Calculated properties

SnCdSb2 in R3m, rhombohedral was studied in RPBE, where its density of states within about 0.2 eV of the Fermi level equals 0.204 states/eV per atom and its mean Fermi velocity equals 4.499 10⁵ m/s.
Na4FeO3 in Cc was studied in revTPSS, where its largest spin moment on one atom equals 3.359 μB.
MnP-type nickel monogermanide was studied in GGA-PBE, where its lattice constant a equals 5.392 Å, its lattice constant b equals 3.486 Å, its lattice constant c equals 5.842 Å, its density equals 7.944 g/cm³, its mean distance to the nearest neighbour equals 2.353 Å and its shortest distance from Ni to its first shell of neighbours equals 2.353 Å. In experiments on NiGe (Pnma), a = 5.381, b = 3.428, c = 5.811 Å (diffraction, on the paper's own axes).
ordered HgS0.5Se0.5 in Cc, monoclinic was studied in GGA-PBEsol, where its calculated band gap equals 0.00 eV.
face-centered cubic elemental lead was studied in MEAM (force field), where its volume equals 30.3 Å³/atom. Measurements on Pb (Fm-3m) find a volume of 30.32 Å³/atom (diffraction).
A 2D sheet of GeBi2Te4 was studied in GGA-PBE (remark: doubtful), where its ionization energy equals 5.26 eV.
Within GGA-PBEsol, SnZr3Ba4O12 in P4/mmm, tetragonal (+2% biaxial strain in the (001) plane) is found to have a strain normal to the (001) plane of -0.998 %.
A 2D sheet of gallium monotelluride (GaTe) was studied in r²SCAN, where its mean electron effective mass equals 0.30 m_e.
AlGaYN3 in Cm, monoclinic (Cm order with 29% unlike pairs) was studied in GGA-PBE, where its volume equals 13.1 Å³/atom.
Within GGA-PBE, RuZrN2 in R-3m, rhombohedral (+2% biaxial strain in the (0001) plane) is found to have a calculated band gap of 0.55 eV.
NbV3RbO9 in Pmn21, orthorhombic was studied in PBE+U, where its net magnetic moment equals 0.21 μB/atom.
Within EAM (force field), MoW6 in Fmmm, orthorhombic is found to have a shear modulus (Hill average) of 153.7 GPa, a Young's modulus (Hill average) of 394.8 GPa, a Poisson's ratio (Hill average) of 0.284, a longitudinal speed of sound in a polycrystal of 5.329 km/s, a transverse speed of sound in a polycrystal of 2.926 km/s and an elastic Debye temperature of 386.7 K.
Within GFN1-xTB (tight binding), ordered Sn0.375Ge0.625 in P3m1, trigonal (at 0.5 GPa) is found to have a volume of 27.3 Å³/atom.
cubic Laves phase Cr2Nb (+3% biaxial strain in the (001) plane) was studied in r2SCAN+rVV10, where its density of states within about 0.2 eV of the Fermi level equals 0.896 states/eV per atom.
Ga2NAs in P3m1, trigonal (at 2 GPa) was studied in optB88-vdW, where its density of states within about 0.4 eV of the Fermi level equals 0.282 states/eV per atom.
Mg3ZnO4 in C2/m (+1.5% biaxial strain in the (001) plane, other dimensions held) was studied in mBJ, where its calculated band gap equals 4.71 eV.